lead chloride, 2D sheet, -0.5% uniaxial strain along the shortest lattice vector
functional: HSE06
ionisation energy: 7.93 eV

Li2Hf2MnF14 (space group C2/m)
functional: PBE+U
maximum site-projected spin moment: 3.340 μB

trigonal tellurium (space group P3_121), under uniaxial strain of +1.2% in the [1-100] direction
functional: LDA
remark: without LO-TO splitting
maximum zone-center phonon frequency (no LO-TO splitting): 125 cm⁻¹
measured: unstrained Te (crystalline tellurium, P3121): highest zone-centre phonon = 142 cm⁻¹ (Raman scattering)

Al3NO3 (space group R-3m), +1% uniaxial strain along [0001]
functional: PBEsol
average lateral strain: -0.166 %

Hf3ZrO8 (space group P-42m), -2.25% biaxial strain in the (001) plane
functional: r2SCAN
hole conductivity effective mass (directional harmonic mean): 1.240 m₀
mean in-plane stress (negative in compression): -14.43 GPa

nickel monosilicide (space group F-43m)
functional: PBEsol
remark: doubtful: it includes the strain energy of another functional's geometry
relative energy vs. the Pnma polymorph: 842.8 meV atom⁻¹

Ta3NbO10 (space group Pmm2)
functional: r2SCAN
remark: doubtful: it includes the strain energy of another functional's geometry
ΔH_f: -3.00 eV per atom

Ba2CaWS6 (space group I4/m)
functional: PBEsol
remark: doubtful: the gap is so narrow that the bands may be inverted
m_e*: 0.39 m₀

Cd5Hg3Te8 (space group Cm)
functional: PBE+D3(BJ)
remark: doubtful: it includes the strain energy of another functional's geometry
ΔH_f: -0.24 eV per atom

LuSi2TaO8 (space group I-4)
functional: HSE06@PBE
calculated band-gap energy: 5.37 eV

zinc-blende magnesium selenide (space group F-43m)
functional: PET-OMat-S (machine-learned potential)
G_VRH: 15.49 GPa
Young's modulus (Voigt–Reuss–Hill average): 41.72 GPa
second-order elastic constant C11: 57.48 GPa
second-order elastic constant C12: 39.22 GPa
second-order elastic constant C44: 22.08 GPa
ν_H: 0.346

HfZr4CN4 (space group R-3m)
functional: MACE-MPA-0 (machine-learned potential)
atomic volume: 12.3 Å³/atom

LuScO2Br2 (space group P4mm)
functional: PBEsol
remark: doubtful: it includes the strain energy of another functional's geometry
ΔH_f: -2.97 eV per atom

half-Heusler HfPdSn (space group F-43m)
functional: optB88-vdW
atomic volume: 21.7 Å³/atom
measured: volume = 20.83 Å³/atom (diffraction)

CuIn2SnO6 (space group P-6m2)
functional: HSE06
maximum site-projected spin moment: 0.769 μB

Li8FeO5F (space group P6_3)
functional: r2SCAN
net magnetization: 0.00 μB/atom